{"compound": "Hf3Ta2Ge3C", "space_group": "P63/mcm", "system": "compare: elements", "method": "LDA", "LDA-calculated energy gap [eV]": 0.00}
{"compound": "Cs₂TlF₅", "space_group": "P4/mmm", "method": "r²SCAN", "density ρ [g/cm^3]": 4.81, "formation energy ΔEcp relative to the most competing phases [meV per atom]": 30, "cohesive energy per atom [eV atom⁻¹]": 3.53}
{"compound": "Fe₃Ir₂", "space_group": "I4/mmm", "method": "r²SCAN", "formation enthalpy [eV atom⁻¹]": -0.15}
{"compound": "Cs₃TlCl₆", "space_group": "F4̄3m", "method": "r²SCAN", "formation enthalpy [eV atom⁻¹]": -1.75}
{"compound": "Mn₅O₈", "space_group": "R3̄m", "experiment": "Mn5O8 (C2/m): ordered moment 2.4 μB (for Mn, 9 K, neutron powder diffraction)", "method": "r²SCAN", "site magnetic moment (max.) [μ_B]": 3.99, "μ0M [T]": 0.09, "energy advantage of parallel spin alignment over the best alternative arrangement [meV per magnetic atom]": -33}
{"compound": "BaMg2(PO4)2", "space_group": "P321", "method": "r²SCAN", "average volume per atom [Å3/atom]": 15.3}
{"compound": "Na₂BrCl₃", "space_group": "R3̄m", "method": "HSE06", "calculated lowest direct bandgap [eV]": 3.31}
{"compound": "Mo₇P", "space_group": "Pm3̄", "method": "PBE", "total magnetic moment per atom [μB/atom]": 0.00}